First-principles data

When a neutral vacancy on the As sublattice (V<sub>As</sub>) in Al<sub>2</sub>AsP (P-4m2) (32-atom supercell, referenced to the pure elements) is calculated with DFT-LDA (remark: doubtful: it includes the strain energy of another functional's geometry), the E<sub>form</sub> is 4.32 eV.

When Au<sub>7</sub>Cs<sub>3</sub>RbSn<sub>2</sub> (R3m) is calculated with PET-OMat-S (machine-learned potential), the v<sub>t</sub> (polycrystal) is 1.162 km s⁻¹ and the Debye temperature Θ<sub>D</sub> from the average sound velocity is 121.5 K.

We ran BLYP on the (11-20) surface of YAlO3 (R-3c) (10.6 Å film) and found that its EA is 2.02 eV.

When the (11-20) surface of α-GeTe (R3m) (12.7 Å film) is calculated with GGA-PBE, the EA is 4.09 eV. When GeTe (R3m) is measured, the electron affinity is 4.2 eV (2e+20 carriers per cm³, from Al-Al2O3-GeTe junction, tunnelling).

When a neutral P-on-Al antisite (next to 1 As and 3 Sb) in Al4P2AsSb (R3m) (32-atom cell, from the pure elements) is calculated with r2SCAN meta-GGA, the E<sub>form</sub> is 1.90 eV.

We ran GGA-PBEsol on a (110)-oriented surface of molybdenum monocarbide (MoC) (F-43m) (thickness t = 8.2 Å) and found that its surface energy is 2.07 J m-2.

When O<sub>4</sub>PtRh (010) (Cmmm) (thickness t = 12.9 Å) is calculated with GGA-PBE, the electronic DOS in a window of about ±0.2 eV centered on the Fermi energy is 0.652 states/eV per atom.

When fcc cobalt is calculated with GGA-PBEsol, the lattice parameter a is 3.475 Å, the density ρ is 9.325 g/cm^3, the avg. NN distance r<sub>NN</sub> is 2.458 Å and the minimum nearest-neighbour distance is 2.458 Å. In the lab, it shows a = 3.55 Å (fcc, 298 K) and a density of 8.8 g/cm³ (fcc, 298 K).

When a sheet of tetradymite-type Sb2SeTe2 (R-3m) (1 layer) is calculated with rSCAN, the computed band-gap energy is 0.88 eV. In experiments on bulk Sb2SeTe2 (R-3m), the band gap is 0.34 eV (296 K, optical transmission).

When CRe<sub>2</sub>SiY (Cmcm) is calculated with r2SCAN+rVV10 (remark: doubtful: it includes the strain energy of another functional's geometry), the formation energy from the elements is -0.55 eV/atom.

When In<sub>3</sub>N<sub>4</sub>Y (Pm-3m) is calculated with DFT-LDA (remark: doubtful: the average over energy may be far from the value at the Fermi level itself, and can even change the other way), the electronic DOS in a window of about ±0.4 eV centered on the Fermi energy is 0.244 states/eV per atom.

When CSeTa<sub>2</sub> (010) (Imm2) (thickness t = 8.1 Å) is calculated with GGA-PBEsol, the computed band-gap energy is 0.00 eV.

When Cu<sub>3</sub>Ni<sub>2</sub> (C2/m) is calculated with GGA-PBE, the volume is 11.4 Å3/atom.

We ran PET-MAD-S 1.6 (machine-learned potential) on Ge3Sn3N8 (C2) and found that its shear modulus (VRH average) is 69.26 GPa, its E<sub>VRH</sub> is 178.6 GPa, its largest normal-mode wavenumber at the simulation cell's Brillouin-zone center is 819.5 1/cm, its VRH Poisson's ratio is 0.289, its Vickers hardness (empirical model) is 10.46 GPa and its polycrystalline longitudinal elastic wave velocity v<sub>l</sub> is 6.123 km s⁻¹.

We ran r2SCAN+rVV10 on β-AuTi<sub>3</sub> and found that its electronic DOS in a window of about ±0.4 eV centered on the Fermi energy is 0.981 states/eV per atom.

We ran GGA-PBEsol on NiPt (100) (C2/m) (thickness t = 8.7 Å) and found that its net magnetization is 0.57 μB per atom.

When Co<sub>3</sub>Pd (100) (Imm2) (thickness t = 3.9 Å) is calculated with GGA-PBEsol, the surface energy is 2.51 J m-2.

When the (11-20) surface of CdHgZn2S4 (P3m1) (6.0 Å film) is calculated with GGA-PBE, the computed band-gap energy is 1.90 eV.

We ran HSEsol on a neutral S-on-Se antisite in a sheet of WSSe (36-atom cell) (remark: doubtful) and found that its E<sub>vac</sub> − E<sub>VBM</sub> is 6.24 eV.

We ran GGA-PBE on GeSiTaTi (100) (Pmmn) (thickness t = 3.6 Å) and found that its computed band-gap energy is 0.00 eV.

We ran MS2 on AlAs<sub>2</sub>Ga (010) (Cm) (thickness t = 4.0 Å) and found that its E<sub>vac</sub> − E<sub>VBM</sub> is 5.64 eV.

We ran GGA-PBE on a neutral vacancy on the Ni sublattice (V<sub>Ni</sub>) in nickel diselenide (NiSe<sub>2</sub>) (Pa-3) (24-atom simulation cell) and found that its electronic DOS in a window of about ±0.4 eV centered on the Fermi energy is 0.604 states/eV per atom.

When a free-standing 2D crystal of SSe<sub>3</sub>Sn<sub>2</sub> (C2/m) (1L nanosheet) is calculated with rSCAN, the E<sub>vac</sub> − E<sub>VBM</sub> is 6.33 eV.

We ran mBJ on neutral H in an interstitial position (H<sub>i</sub>) in MoSe<sub>2</sub>Te<sub>2</sub>W (P-6m2) (24-atom simulation cell) (remark: doubtful) and found that its computed largest energy gap near the Fermi level is 0.749 eV.

We ran MACE-MPA-0 (machine-learned potential) on PtCoOSe (R3m) (remark: doubtful: it relaxed to a cell whose proportions differ from the given one's by over 8%) and found that its frequency of the lowest Γ-point optical mode (negative values denote imaginary frequencies) is 77.09 1/cm.

When a (001)-oriented surface of tungsten digermanide (WGe<sub>2</sub>) (I4/mmm) (thickness t = 16.4 Å) is calculated with GGA-PBE, the surface energy is 1.47 J m-2.

When t-hafnium oxide (100) (thickness t = 8.8 Å) is calculated with PBE0@PBE, the computed direct band gap is 5.637 eV. Experimentally, bulk HfO2 (phase not stated) has a smallest direct gap of 5.9 eV.

We ran HSE06@PBE on MoSeTe (C2/m) and found that its computed band-gap energy is 1.18 eV.

When HfN<sub>2</sub>W (11-20) (P-6m2) (thickness t = 8.7 Å) is calculated with r2SCAN meta-GGA, the computed band-gap energy is 0.00 eV.

We ran rev-vdW-DF2 on Ga incorporated on the Sn sublattice (Ga<sub>Sn</sub>) in herzenbergite (tin monosulfide) (dopant: Ga, 25%) and found that its lattice parameter a is 10.73 Å, its unit cell dimension b is 3.774 Å, its c is 4.657 Å, its average distance from the impurity site to the 3 nearest atoms is 2.433 Å and its ΔV<sub>atom</sub>/V<sub>atom</sub> is -4.127 %.

We ran MACE-MPA-0+D3(BJ) (machine-learned potential) on a free-standing 2D crystal of BiI<sub>6</sub>Sb (R3) (2-layer slab) and found that its cleavage energy E<sub>cl</sub> is 0.21 J m-2.

When ClTeY (11-20) (P6<sub>3</sub>mc) (thickness t = 6.4 Å) is calculated with r2SCAN meta-GGA, the E<sub>vac</sub> − E<sub>VBM</sub> is 5.16 eV.